Calculated properties

Within SevenNet-0 (machine-learned potential), orthorhombic In3TiAl2Sb6 (indium titanium aluminum antimonide) (Pmm2) is found to have a shear modulus (VRH average) of 11.98 GPa, a VRH-averaged elastic modulus E of 32.90 GPa, an isotropic Poisson ratio (VRH) of 0.374, a longitudinal wave speed c_L in a polycrystal of 3.495 km s⁻¹, a transverse elastic wave velocity in the polycrystal of 1.569 km s⁻¹ and a θ_D from elastic constants of 163.5 K.
trigonal TeAsF (P3m1) was studied in LDA, where its shear modulus (VRH average) equals 20.93 GPa, its VRH-averaged elastic modulus E equals 54.94 GPa, its single-crystal elastic constant C11 equals 120.2 GPa, its single-crystal elastic constant C12 equals 46.60 GPa and its single-crystal elastic constant C13 equals 39.49 GPa.
Nb2Co3Ni3 (C222) was studied in MACE-MPA-0 (machine-learned potential), where its shear modulus (VRH average) equals 102.7 GPa, its VRH-averaged elastic modulus E equals 267.0 GPa, its maximum zone-centre vibrational frequency of the computational cell equals 237.3 cm-1, its E_mix (ref. NbCo3 and NbNi3, both I4/mmm) equals -1.340 meV per atom, its isotropic Poisson ratio (VRH) equals 0.300 and its longitudinal wave speed c_L in a polycrystal equals 6.333 km s⁻¹.
tetragonal VY2AsO8 (I-4m2) was studied in GGA-PBEsol, where its shear modulus (VRH average) equals 53.75 GPa, its VRH-averaged elastic modulus E equals 142.6 GPa, its maximum zone-centre vibrational frequency of the computational cell equals 895.2 cm-1, its E_mix (ref. YVO4 and YAsO4, both I41/amd) equals -0.288 meV per atom, its isotropic Poisson ratio (VRH) equals 0.327 and its longitudinal wave speed c_L in a polycrystal equals 6.775 km s⁻¹.
Within vdW-DF2, rhombohedral Hg4S3Te (R3m) is found to have a shear modulus (VRH average) of 9.34 GPa, a VRH-averaged elastic modulus E of 25.73 GPa, a single-crystal elastic constant C11 of 51.43 GPa, a single-crystal elastic constant C12 of 27.90 GPa, a single-crystal elastic constant C13 of 24.54 GPa and a single-crystal elastic constant C33 of 57.38 GPa.
Within Stillinger-Weber (force field), rhombohedral Cd8S6SeTe (R3m) is found to have a shear modulus (VRH average) of 35.73 GPa, a VRH-averaged elastic modulus E of 89.04 GPa, a single-crystal elastic constant C11 of 109.2 GPa, a single-crystal elastic constant C12 of 35.03 GPa, a single-crystal elastic constant C13 of 31.31 GPa and a single-crystal elastic constant C33 of 112.0 GPa.
Within PET-OMat-S (machine-learned potential), tetragonal Nb2PtCu intermetallic (I4/mmm) is found to have a shear modulus (VRH average) of 70.77 GPa, a VRH-averaged elastic modulus E of 187.8 GPa, a single-crystal elastic constant C11 of 226.6 GPa, a single-crystal elastic constant C12 of 176.5 GPa, a single-crystal elastic constant C13 of 135.9 GPa and a single-crystal elastic constant C33 of 276.8 GPa.
cubic VWTiRu intermetallic (F-43m) was studied in PET-OMAD-S (machine-learned potential), where its shear modulus (VRH average) equals 84.58 GPa, its VRH-averaged elastic modulus E equals 225.5 GPa, its single-crystal elastic constant C11 equals 355.8 GPa, its single-crystal elastic constant C12 equals 159.8 GPa, its single-crystal elastic constant C44 equals 76.65 GPa and its isotropic Poisson ratio (VRH) equals 0.333.
monoclinic Hg3CdTeSe3 (Cm) was studied in PET-OMat-S (machine-learned potential), where its shear modulus (VRH average) equals 14.31 GPa, its VRH-averaged elastic modulus E equals 38.30 GPa, its maximum zone-centre vibrational frequency of the computational cell equals 165.3 cm-1, its E_mix (ref. CdHg3Se4 and CdHg3Te4, both I-42m) equals 4.040 meV per atom, its isotropic Poisson ratio (VRH) equals 0.339 and its longitudinal wave speed c_L in a polycrystal equals 2.898 km s⁻¹.
Within HSE12, rhombohedral RbOsF6 (rubidium osmium fluoride) (R-3m) is found to have a shear modulus (VRH average) of 6.06 GPa, a VRH-averaged elastic modulus E of 15.79 GPa, a single-crystal elastic constant C11 of 25.22 GPa, a single-crystal elastic constant C12 of 11.96 GPa, a single-crystal elastic constant C13 of 6.46 GPa and a single-crystal elastic constant C33 of 21.71 GPa.
In the lab, AlN (P63mc) shows a shear modulus of 131 GPa, a Young's modulus of 345 GPa (bulk value) and a Poisson's ratio of 0.25 (ceramic, hot-pressed). Within r²SCAN, rock-salt AlN is found to have a shear modulus (VRH average) of 244.0 GPa, a VRH-averaged elastic modulus E of 566.8 GPa, a single-crystal elastic constant C11 of 477.0 GPa, a single-crystal elastic constant C12 of 179.7 GPa, a single-crystal elastic constant C44 of 340.2 GPa and an isotropic Poisson ratio (VRH) of 0.161.
Within SevenNet-0 (machine-learned potential), rhombohedral LuBaB2O6 (R-3) is found to have a shear modulus (VRH average) of 24.94 GPa, a VRH-averaged elastic modulus E of 66.69 GPa, a single-crystal elastic constant C11 of 135.5 GPa, a single-crystal elastic constant C12 of 61.12 GPa, a single-crystal elastic constant C13 of 49.55 GPa and a single-crystal elastic constant C33 of 68.39 GPa.
trigonal K2SnH6 (potassium tin hydride) (P-3m1) was studied in PET-OMat-S+D3(BJ) (machine-learned potential), where its shear modulus (VRH average) equals 13.56 GPa, its VRH-averaged elastic modulus E equals 33.29 GPa, its single-crystal elastic constant C11 equals 42.30 GPa, its single-crystal elastic constant C12 equals 11.71 GPa, its single-crystal elastic constant C13 equals 9.99 GPa and its single-crystal elastic constant C33 equals 36.08 GPa.
Cr4In (I4/m) was studied in MACE-MPA-0 (machine-learned potential), where its shear modulus (VRH average) equals 71.59 GPa, its VRH-averaged elastic modulus E equals 181.9 GPa, its single-crystal elastic constant C11 equals 222.7 GPa, its single-crystal elastic constant C12 equals 90.69 GPa, its single-crystal elastic constant C13 equals 78.40 GPa and its single-crystal elastic constant C33 equals 247.1 GPa.
tetragonal ScPt5Si (scandium platinum silicide) (P4/mmm) was studied in MACE-MPA-0 (machine-learned potential), where its shear modulus (VRH average) equals 75.99 GPa, its VRH-averaged elastic modulus E equals 202.1 GPa, its single-crystal elastic constant C11 equals 275.2 GPa, its single-crystal elastic constant C12 equals 174.4 GPa, its single-crystal elastic constant C13 equals 143.3 GPa and its single-crystal elastic constant C33 equals 310.8 GPa.
tetragonal CsMgAgTe2 (cesium magnesium silver telluride) (I-4m2) was studied in PET-OMat-S (machine-learned potential), where its shear modulus (VRH average) equals 9.71 GPa, its VRH-averaged elastic modulus E equals 24.89 GPa, its single-crystal elastic constant C11 equals 44.60 GPa, its single-crystal elastic constant C12 equals 7.21 GPa, its single-crystal elastic constant C13 equals 10.94 GPa and its single-crystal elastic constant C33 equals 26.92 GPa.
trigonal Cd6S2SeTe3 (P3m1) was studied in PET-OMat-S (machine-learned potential), where its shear modulus (VRH average) equals 14.03 GPa, its VRH-averaged elastic modulus E equals 37.70 GPa, its single-crystal elastic constant C11 equals 62.70 GPa, its single-crystal elastic constant C12 equals 29.58 GPa, its single-crystal elastic constant C13 equals 26.85 GPa and its single-crystal elastic constant C33 equals 69.77 GPa.
Within PET-OMAD-S (machine-learned potential), GaNbO4 (C2/m) is found to have a shear modulus (VRH average) of 60.17 GPa, a VRH-averaged elastic modulus E of 161.7 GPa, an isotropic Poisson ratio (VRH) of 0.344, a longitudinal wave speed c_L in a polycrystal of 7.094 km s⁻¹, a transverse elastic wave velocity in the polycrystal of 3.459 km s⁻¹ and a θ_D from elastic constants of 498.9 K.
Within PET-OMat-S (machine-learned potential), tetragonal ZrNbP (zirconium niobium phosphide) (I4/mmm) is found to have a shear modulus (VRH average) of 52.91 GPa, a VRH-averaged elastic modulus E of 143.2 GPa, a single-crystal elastic constant C11 of 191.8 GPa, a single-crystal elastic constant C12 of 181.5 GPa, a single-crystal elastic constant C13 of 103.5 GPa and a single-crystal elastic constant C33 of 302.3 GPa.
CdMgZnS3 (Cc) was studied in PET-OMAD-S (machine-learned potential), where its shear modulus (VRH average) equals 21.14 GPa, its VRH-averaged elastic modulus E equals 57.06 GPa, its maximum zone-centre vibrational frequency of the computational cell equals 345.5 cm-1, its E_mix (ref. CdZn2S3 and CdMg2S3, both Cc) equals 2.998 meV per atom, its isotropic Poisson ratio (VRH) equals 0.349 and its longitudinal wave speed c_L in a polycrystal equals 4.937 km s⁻¹.
Within PET-MAD-S 1.6 (machine-learned potential), trigonal Sc3Zn2Ge (scandium zinc germanide) (P-3m1) is found to have a shear modulus (VRH average) of 36.97 GPa, a VRH-averaged elastic modulus E of 95.58 GPa, a single-crystal elastic constant C11 of 143.8 GPa, a single-crystal elastic constant C12 of 55.74 GPa, a single-crystal elastic constant C13 of 42.09 GPa and a single-crystal elastic constant C33 of 127.3 GPa.
Measurements on SrCO3 (Pnma) find a longitudinal speed of sound of 5.3 km/s (isotropic average from Brillouin elastic constants) and a transverse speed of sound of 2.8 km/s (isotropic average from Brillouin elastic constants). Measurements on SrCO3 (strontianite (aragonite type), Pnma) find a shear modulus of 32 GPa (single crystal, 298 K, aggregate from single-crystal stiffnesses, Brillouin spectroscopy). monoclinic SrCO3 (P21/m) was studied in MACE-MPA-0 (machine-learned potential), where its shear modulus (VRH average) equals 24.06 GPa, its VRH-averaged elastic modulus E equals 63.64 GPa, its maximum zone-centre vibrational frequency of the computational cell equals 1418 cm-1, its isotropic Poisson ratio (VRH) equals 0.323, its longitudinal wave speed c_L in a polycrystal equals 5.125 km s⁻¹ and its transverse elastic wave velocity in the polycrystal equals 2.622 km s⁻¹.
orthorhombic K2AuP (potassium gold phosphide) (Cmcm) was studied in LDA, where its shear modulus (VRH average) equals 13.63 GPa, its VRH-averaged elastic modulus E equals 35.57 GPa, its isotropic Poisson ratio (VRH) equals 0.305, its longitudinal wave speed c_L in a polycrystal equals 3.135 km s⁻¹ and its transverse elastic wave velocity in the polycrystal equals 1.662 km s⁻¹.
orthorhombic TiSnS4 (titanium tin sulfide) (P2221) was studied in PET-MAD-S 1.6 (machine-learned potential), where its shear modulus (VRH average) equals 10.54 GPa, its VRH-averaged elastic modulus E equals 25.69 GPa, its isotropic Poisson ratio (VRH) equals 0.218, its longitudinal wave speed c_L in a polycrystal equals 3.121 km s⁻¹, its transverse elastic wave velocity in the polycrystal equals 1.874 km s⁻¹ and its θ_D from elastic constants equals 205.3 K.
Within GGA-PBEsol, orthorhombic LiSb3O4I2 (Amm2) is found to have a shear modulus (VRH average) of 28.95 GPa, a VRH-averaged elastic modulus E of 71.85 GPa, an isotropic Poisson ratio (VRH) of 0.241, a longitudinal wave speed c_L in a polycrystal of 3.736 km s⁻¹ and a transverse elastic wave velocity in the polycrystal of 2.183 km s⁻¹.
Cu2HgCl2Br2 (C2) was studied in PET-OMAD-S+D3(BJ) (machine-learned potential), where its shear modulus (VRH average) equals 5.43 GPa, its VRH-averaged elastic modulus E equals 15.18 GPa, its isotropic Poisson ratio (VRH) equals 0.399, its longitudinal wave speed c_L in a polycrystal equals 2.373 km s⁻¹, its transverse elastic wave velocity in the polycrystal equals 0.974 km s⁻¹ and its θ_D from elastic constants equals 115.2 K.
tetragonal YScAg2 intermetallic (P4/mmm) was studied in PET-MAD-S 1.6 (machine-learned potential), where its shear modulus (VRH average) equals 29.30 GPa, its VRH-averaged elastic modulus E equals 77.09 GPa, its single-crystal elastic constant C11 equals 93.63 GPa, its single-crystal elastic constant C12 equals 56.20 GPa, its single-crystal elastic constant C13 equals 55.36 GPa and its single-crystal elastic constant C33 equals 107.0 GPa.
Within PET-OMat-S (machine-learned potential), Nb6Mn4CoPd (I4/mmm) is found to have a shear modulus (VRH average) of 52.21 GPa, a VRH-averaged elastic modulus E of 143.4 GPa, a single-crystal elastic constant C11 of 253.1 GPa, a single-crystal elastic constant C12 of 156.3 GPa, a single-crystal elastic constant C13 of 160.5 GPa and a single-crystal elastic constant C33 of 234.9 GPa.
CsKRbLaI6 (R3) was studied in GGA-PBEsol, where its shear modulus (VRH average) equals 2.20 GPa, its VRH-averaged elastic modulus E equals 6.01 GPa, its single-crystal elastic constant C11 equals 11.85 GPa, its single-crystal elastic constant C12 equals 8.42 GPa, its single-crystal elastic constant C13 equals 5.63 GPa and its single-crystal elastic constant C33 equals 8.04 GPa.
Within PET-MAD-S 1.6 (machine-learned potential), Li2BrClF8 (P-4) (remark: doubtful: it relaxed to a cell whose proportions differ from the given one's by over 8%) is found to have a shear modulus (VRH average) of 8.88 GPa, a VRH-averaged elastic modulus E of 22.79 GPa, a maximum zone-centre vibrational frequency of the computational cell of 560.5 cm-1, an isotropic Poisson ratio (VRH) of 0.283, a longitudinal wave speed c_L in a polycrystal of 3.307 km s⁻¹ and a transverse elastic wave velocity in the polycrystal of 1.818 km s⁻¹.
orthorhombic Ba2MgBi2 intermetallic (Cmc21) was studied in PET-MAD-S 1.6 (machine-learned potential), where its shear modulus (VRH average) equals 14.21 GPa, its VRH-averaged elastic modulus E equals 35.55 GPa, its isotropic Poisson ratio (VRH) equals 0.251, its longitudinal wave speed c_L in a polycrystal equals 2.703 km s⁻¹, its transverse elastic wave velocity in the polycrystal equals 1.559 km s⁻¹ and its θ_D from elastic constants equals 149.8 K.
tetragonal ZrHfN2O (I4mm) was studied in LDA, where its shear modulus (VRH average) equals 39.15 GPa, its VRH-averaged elastic modulus E equals 109.2 GPa, its single-crystal elastic constant C11 equals 208.3 GPa, its single-crystal elastic constant C12 equals 148.2 GPa and its single-crystal elastic constant C13 equals 141.2 GPa.